Computed values

According to HSE06+D3(BJ), hexagonal W2N3 (at 3 GPa) has a computed bandgap energy of 0.00 eV.
At the HISS level, Fe7Ni3 (space group C2/m) (-1% uniaxial strain along [001]) (remark: doubtful: the cells may be in different spin or electronic states, so their differences needn't come from the stated change) shows a density of states N(E) averaged over approximately E_F ± 0.2 eV of 0.283 states/eV per atom, a spin polarization ratio near the Fermi energy of -28.90 % and a largest single-site spin moment (m_max) of 3.160 μB.
According to rVV10, C5H10F6N2O4Se2 (space group P21/c) has an average volume per atom of 11.4 A^3/atom.
At the r2SCAN level, Y2Ga4AlInN8 (space group Amm2) shows a conduction-band effective mass of 0.22 m0.
At the BEEF-vdW level, Sc4GaC2Bi (space group P-6m2) shows a formation energy of -0.63 eV per atom.
According to GW (G0W0@r²SCAN), KMg4PAs2 (space group P4/mmm) has a computed direct gap E_g,dir of 2.347 eV.
According to MACE-MPA-0 (machine-learned potential), Cr4Ru (space group I4/m) (-3% biaxial strain in the (100) plane) has an average volume per atom of 11.8 A^3/atom.
According to PBEsol, MgIn2P2 (space group P6_3/mmc) has a formation energy of -0.29 eV per atom.
According to PET-OMAD-S (machine-learned potential), HfTaAg (space group P4/nmm) has a lowest optical phonon frequency at Γ (imaginary shown as negative) of 70.12 cm^-1.
According to MACE-MPA-0 (machine-learned potential), LaY2Lu3O9 (space group Cm) has a formation energy of -3.68 eV per atom.
At the rev-vdW-DF2 level, SeO3 (space group P-42_1c) (at 6 GPa) shows an average volume per atom of 12.4 A^3/atom. Measurements on SeO3 (P-421c) at ambient pressure find a volume of 15.32 Å³/atom (diffraction).
At the PBEsol level, AgCd2InS4 (space group I-42m) shows a C13 of 55.82 GPa, a C33 of 74.53 GPa, a C44 of 24.47 GPa, a Poisson's ratio (Voigt–Reuss–Hill average) of 0.376, a longitudinal sound velocity v_l (polycrystalline) of 4.150 km/s and a transverse acoustic velocity v_T in polycrystalline form of 1.848 km/s.
At the r2SCAN level, PbTaNbV2O11 (space group R3m) (-2% biaxial strain in the (0001) plane) shows a lattice strain perpendicular to the (0001) planes of 1.909 %.
According to PBEsol, AlB2-type TaB2 (space group P6/mmm) (+3% biaxial strain in the (10-10) plane) has a reflectivity at 589 nm of 71.18 %, a refractive index n (λ = 589 nm) of 1.954, an Im(ñ) at 589 nm of 4.288, a refractive index n (λ = 193 nm) of 2.198 and an Im(ñ) at 193 nm of 2.047.
According to r2SCAN, brownmillerite Sr2In2O5 (+1.6% biaxial strain in the (100) plane) (remark: doubtful) has a m_h* (harmonic average over directions) of 0.783 m0.
At the r2SCAN level, CuMoO4 (space group Cmcm) (+2.4% uniaxial strain along [100]) shows a total magnetic moment per atom of 0.17 μ_B/atom.